Computed values

1. 3R-MoSe2 (space group R3m, No. 160), (0001)-plane biaxial strain: -2%: GW (G0W0 from PBE) calculated direct band gap 1.961 eV [measured: unstrained MoSe2 (2H, P63/mmc): smallest direct gap 1.6 eV]
2. monoclinic ordered Sn0.25Ge0.375Si0.375 (space group Cm, No. 8): PET-MAD-S 1.6 (machine-learned potential) compression modulus 64 GPa
3. Al2NP (space group P3m1), -2.4% biaxial strain in the (0001) plane: PBEsol elastic strain energy 11.70 meV per atom, average in-plane stress (σ_xx + σ_yy)/2 (tensile > 0) -5.471 GPa
4. GaAl2P3 (space group I-4m2): GW (G0W0 from PBE) calculated band-gap energy 2.3 eV
5. MgZnO2 (space group P-4m2), +4.5% shear strain between [100] and [001]: PET-OMAD-S (machine-learned potential) elastic strain energy 4.869 meV per atom, shearing stress (τ) 2.908 GPa
6. monoclinic GeMgO4Zn2 (space group Cm, No. 8): MACE-MPA-0 (machine-learned potential) E_f -1.7 eV atom⁻¹
7. PbHfO3 (space group Pm-3m), on the lattice of PbTiO3: RPBE lowest optical phonon frequency at Γ (imaginary shown as negative) -108.5 1/cm
8. hexagonal Pt2Si3 (space group P63/mmc, No. 194), (0001)-plane biaxial strain: -0.75%: PBE lowest optical phonon frequency at Γ (imaginary shown as negative) -26.09 1/cm
9. tetragonal HfO6Sc2Sr (space group P4/mmm, No. 123): SevenNet-0 (machine-learned potential) (remark: without LO-TO splitting) highest optical phonon frequency at Γ 827 1/cm
10. monoclinic Ga3In3S2Se4 (space group Cm, No. 8), -3% [100] uniaxial strain, lateral dimensions fixed: LDA electron effective mass 0.08 m₀
11. monoclinic BiMnS3 (space group C2/m, No. 12): r²SCANh calculated band-gap energy 0.8 eV
12. trigonal GeSi4Sn (space group P3m1, No. 156): PET-MAD-S 1.6 (machine-learned potential) cell volume per atom 23 Å3/atom
13. ZrMoS4 (space group P-6m2): PBE+D3(BJ) second-order elastic constant C44 8.39 GPa
14. rhombohedral O3Te (space group R-3c, No. 167), at 10 GPa: r²SCAN+rVV10 cell volume per atom 11 Å3/atom [measured: O3Te (R-3c) at ambient pressure: volume 11.35 Å³/atom (diffraction)]
15. Sr2TiNbO6 (space group P4/mmm): WC E_f -3.2 eV atom⁻¹
16. monoclinic CaEuMn4P4 (space group P2/m, No. 10), +1.6% (001) biaxial strain, out-of-plane dimension fixed: PBE mean NN distance 2.407 Å, minimum first-shell distance around Ca 2.932 Å, longest Ca bond length in the first coordination shell 2.945 Å
17. orthorhombic AuGe2Ir (space group Pmn21, No. 31): PBE cell parameter a 3.782 Å, lattice parameter b 5.862 Å, length of lattice vector c 6.234 Å, mass density 12.84 g/cm^3, mean NN distance 2.506 Å
18. cubic Ag5Zn8 (space group I-43m, No. 217), -3% [111] uniaxial strain: CHGNet 0.3.0 (machine-learned potential) elastic strain energy 2.256 meV per atom, stress along the uniaxial loading direction (positive for tension) -1.538 GPa
19. orthorhombic GeO2Zn (space group Cmc21, No. 36): HSE06@PBE calculated band-gap energy 2.4 eV
20. orthorhombic CoCu5Sn2 (space group Pmm2, No. 25): r2SCAN (remark: doubtful: it includes the strain energy of another functional's geometry) E_f 0.1 eV atom⁻¹
21. WPb2 (space group P6222): PBE DOS within ~0.2 eV of E_F 0.619 states/eV per atom
22. orthorhombic N3Sc2Y (space group Immm, No. 71): LDA calculated band-gap energy 0.0 eV
23. tetragonal Ba2O6SnTi (space group P4/mmm, No. 123), (110)-plane biaxial strain: -1%: PBEsol cell parameter a 4.049 Å, length of lattice vector c 7.995 Å, mass density 6.807 g/cm^3, mean NN distance 2.150 Å, minimum first-shell distance around Ba 2.802 Å, longest Ba bond length in the first coordination shell 2.889 Å
24. orthorhombic Pb3Se2Te (space group Immm, No. 71): HSE06 calculated band-gap energy 0.9 eV